DFT results

r²SCAN+rVV10 predicts that TlCuSe (Cmcm) has an average volume per atom of 25.8 Å³ per atom.
PBE gives NaAlSe₂ (I4/mcm) an average volume per atom of 23.6 Å³ per atom. Experiment gives NaAlSe2 (C2/c) a volume of 24.88 Å³/atom (diffraction).
r2SCAN predicts that NdCoGe (P4/nmm) has a density of 7.58 g/cc, a ΔE vs. competing phases of 27 meV atom⁻¹ and a N(EF) of 0.37 per eV per atom.
HSE06 predicts that half-Heusler ZrPdPb (F4̄3m) has a theoretical smallest direct band-gap energy Eg,dir of 1.39 eV.
r²SCAN+rVV10 predicts that Cs₂NaYI₆ (Fm3̄m) has a formation energy per atom of -1.68 eV atom⁻¹.
r²SCAN+U gives V₇O₁₂ (P1̄) an average volume per atom of 10.1 Å³ per atom.
r²SCAN+U gives CoMoF₆ (R3̄) a theoretical smallest direct band-gap energy Eg,dir of 1.55 eV.
r2SCAN predicts that YCuMn₂O₆ (Pmn2₁) has a formation energy per atom of -2.20 eV atom⁻¹.
PBE gives NiBe₂B (Pnma) a density of 4.57 g/cc, a ΔE vs. competing phases of 23 meV atom⁻¹, a cohesive energy per atom of 4.86 eV atom⁻¹ and a N(EF) of 0.37 per eV per atom.
r2SCAN predicts that KTiCl₃ (Pnma) has a net magnetic moment μ of 0.00 μ_B/atom.
rev-vdW-DF2 predicts that RaSn₂As₂ (R3̄m) has a density of 6.61 g/cc, a ΔE vs. competing phases of -73 meV atom⁻¹ and a N(EF) of 0.02 per eV per atom.
r²SCAN+rVV10 gives Sn₂Sb₂Te₅ (P3̄m1) a formation energy per atom of -0.20 eV atom⁻¹.
r2SCAN gives Cs₂TeF₆ (Fm3̄m) an average volume per atom of 22.4 Å³ per atom.
PBE predicts that WIrB₆ (R3m) has an average volume per atom of 9.4 Å³ per atom.
r²SCAN+U+rVV10 predicts that MnReI₆ (P6̄2m) has a density of 5.81 g/cc and a ΔE vs. competing phases of 54 meV atom⁻¹.
r2SCAN predicts that K₃RuO₅ (P6₃mc) has a largest atomic magnetic moment of 0.91 μB and a magnetic polarization J of 0.00 T.
r²SCAN+rVV10 gives Cs₂HBr (R3̄m) a net magnetic moment μ of 0.00 μ_B/atom.
r²SCAN+rVV10 predicts that Tl2Cu2SnSe4 (Ibam) has an average volume per atom of 24.8 Å³ per atom.
r2SCAN gives LiBeSb (F-43m) a formation energy per atom of -0.34 eV atom⁻¹.
r2SCAN gives ZrOsSi (P-62m) a density of 10.75 g/cc, a ΔE vs. competing phases of 14 meV atom⁻¹, a cohesive energy per atom of 7.06 eV atom⁻¹ and a N(EF) of 0.44 per eV per atom.
r2SCAN predicts that Ca₂Ni₃O₆ (C2/m) (remark: the magnetic order is undecided) has a largest atomic magnetic moment of 1.61 μB, a magnetic polarization J of 0.00 T and an energy change from FM to the most stable non-FM ordering of -1 meV per magnetic atom.
HSE06 gives RbSbF₆ (Fm3̄m) a net magnetic moment μ of 0.00 μ_B/atom.
r2SCAN predicts that Ta6Ga2CN (Fm-3m) has a formation energy per atom of -0.22 eV atom⁻¹.
r2SCAN predicts that LiRhS₂ (P3̄m1) has a formation energy per atom of -0.97 eV atom⁻¹.